Crystal	Space group	Case	Theory	Remark	Result	experiment
cadmium(II) telluride (CdTe)	Pbca	(001) slab, 8.0 Å film	DFT (LDA)	-	conduction band minimum below the vacuum level 4.11 eV	CdTe (F-43m): electron affinity = 4.28 eV
Ni6CuGe (nickel copper germanide)	P-6m2	Pt on the Ni site (Pt_Ni) (site 1 of 2), 1 in 18	DFT-PBEsol	-	energy of substitution -0.05 eV	-
(100)-oriented ordered PbS0.2Te0.8 surface	C2/m	12.9 Å film	DFT-HSE06	-	mean NN distance 2.954 Å; slab thickness d between the centres of the outermost atoms 12.05 Å; minimum interatomic distance 2.699 Å	-
(111)-oriented intermetallic Mn3Rh surface	Pm-3m	8.2 Å film	DFT-HSE06	-	DOS near EF (about ±0.2 eV) 0.762 states/eV per atom	-
intermetallic CoNi	P-3m1	-	DFT-r2SCAN	-	V/N 10.6 Å^3/atom	-
(001)-oriented intermetallic PtCu4 surface	I4/m	7.4 Å film	DFT-HSE06	doubtful: the k-mesh, or the interpolation on it, may be too coarse	WF 4.64 eV	-
Cd2Sn2P3Sb	C2	-	DFT (LDA)	doubtful: it includes the strain energy of another functional's geometry	ΔEf -0.03 eV per atom	-
Hf2FePtSb2 (hafnium iron platinum antimonide)	I-42d	neutral Fe on the Sb site (Fe_Sb), 24-atom cell, from the pure elements	DFT-r2SCAN	doubtful	ΔEf 2.77 eV	-